Computed values

cubic Sr2YBiO6 in Fm-3m | PBE | E_form: -2.33 eV/atom
monoclinic SrBr2 in P2_1/c | r2SCAN | E_form: -2.42 eV/atom; vs experimental value: SrBr2 (P4/n): formation enthalpy = -715.9 kJ/mol (298 K)
KMnO2 in Pmmn | r²SCAN+U+rVV10 | max. atomic moment: 3.31 μ_B | net magnetization: 0.00 T | E(lowest non-FM order) − E(FM): -57 meV per magnetic atom
monoclinic HfTa2B7 in C2/m | r2SCAN | density: 11.23 g/cc | cohesive energy (E_coh): 7.28 eV/atom | DOS at the Fermi level: 0.24 per eV per atom
Cs5I4Br in R-3m | a learned potential, Reuss's bound at 300 K, on a structure that the potential relaxed and DFT didn't | Reuss bulk modulus at room temperature from a machine-learning interatomic potential: 12.2 GPa
tetragonal Cr2CoH5 in I4mm | r2SCAN | density: 4.85 g/cc | decomposition energy ΔE_d (compound minus competing phases): 56 meV atom⁻¹ | cohesive energy (E_coh): 2.87 eV/atom | DOS at the Fermi level: 0.21 per eV per atom
orthorhombic Sc2TiVC4 in Pmmn, no spin | r2SCAN | density: 4.49 g/cc | cohesive energy (E_coh): 6.68 eV/atom | DOS at the Fermi level: 0.234 per eV per atom
orthorhombic BaGdAuSe3 in Cmcm | r²SCAN+rVV10 | E_form: -1.74 eV/atom
rhombohedral CeTi2Te6 in R-3 | r2SCAN | density: 5.72 g/cc | decomposition energy ΔE_d (compound minus competing phases): 116 meV atom⁻¹ | cohesive energy (E_coh): 3.94 eV/atom
orthorhombic OsGaAl in Fdd2 | PBE | V/N: 14.3 Å3/atom
tetragonal MnSO4 in I4_1/amd, double counting: following, kelvin: 600 | PBEsol+DMFT at 600 K | smaller of the magnetic-ion shares of the valence and conduction band edge states in DMFT, taken as 0 when no gap exists or a wide band sets it: 0.0 % | average long-lived magnetic moment of the Mn atoms from DMFT: 4.9 μ_B
orthorhombic Dy2O2IBr in Pmma | PBE | E_form: -2.84 eV/atom
tetragonal Ba3HfRe2O9 in P4/mmm | r2SCAN | density: 8.91 g/cc | cohesive energy (E_coh): 6.23 eV/atom
orthorhombic Na3PSe2S2 in P2_12_12, gap: G0W0, wavelength: 365, thickness: 500 | r²SCAN with independent particles and G0W0's gap, where absorption reaches 1 per μm (remark: 0.97 eV above the gap) | threshold energy hν for an absorption coefficient of 1 per micron: 4.55 eV
orthorhombic NaTcO(PO4) in Pna2_1 | r2SCAN | E_form: -2.10 eV/atom
orthorhombic Pt5B4 in Cmcm | PBE | net magnetic moment μ: 0.00 μ_B/atom
cubic FeZn3 in Pm-3m, u: 6.4, j: 0.41, double counting: fixed, kelvin: 600 | PBEsol+DMFT at 600 K with U = 6.4 eV, J = 0.41 eV and a fixed double counting, paramagnetic | charge gap of the paramagnetic DMFT solution: 0.0 eV | mass enhancement m*/m from DFT+DMFT: 1.9 | Sommerfeld coefficient γ per formula unit from DMFT: 13.9 mJ/(mol K²) | largest screened local moment along one axis from paramagnetic DMFT: 0.7 μ_B | largest instantaneous local magnetic moment along one axis from DMFT: 1.66 μ_B
monoclinic PtIn2Se4 in C2/m | r²SCAN+rVV10 | E_form: -0.51 eV/atom
orthorhombic ZnAl2Te4 in C222_1 | r2SCAN | E_form: -0.53 eV/atom
MoBrCl2 in Cmcm | r²SCAN+U+rVV10 | max. atomic moment: 2.10 μ_B | net magnetization: 0.00 T | E(lowest non-FM order) − E(FM): -138 meV per magnetic atom
cubic Sr2TlIn in Fm-3m | r2SCAN | V/N: 33.9 Å3/atom
hexagonal LaGe3 in P6_3/mmc, no spin | PBE | V/N: 22.2 Å3/atom
cubic perovskite RbPbF3 in Pm-3m | HSE06 | calculated band gap: 3.95 eV
orthorhombic BaHgSe2 in Pmc2_1 | r2SCAN | E_form: -1.35 eV/atom
monoclinic MnFeCo3 in Cm | r2SCAN | V/N: 11.6 Å3/atom
NaCl-type SrTe | HSE06 | calculated band gap: 2.48 eV; vs experimental value: smallest direct gap = 3.6 eV (optical spectroscopy)
orthorhombic Fe2NiN in C222_1 | r2SCAN | calculated band gap: 0.00 eV
tetragonal BaAgSeF in P4/nmm | r²SCAN+rVV10 | bulk elastic modulus: 57 GPa
hexagonal Re2SiC in P6_3/mmc | r2SCAN | net magnetic moment μ: 0.00 μ_B/atom
trigonal NaFe2O3 in P-3m1 | r2SCAN | V/N: 10.3 Å3/atom; vs experimental value: volume = 10.42 Å³/atom (diffraction)
monoclinic LiRhF4 in P2_1/c | r²SCAN+rVV10 | V/N: 10.7 Å3/atom
tetragonal Ti2IrB2 in P4/mbm | r2SCAN | modulus of rigidity: 195 GPa | elastic modulus (E): 468 GPa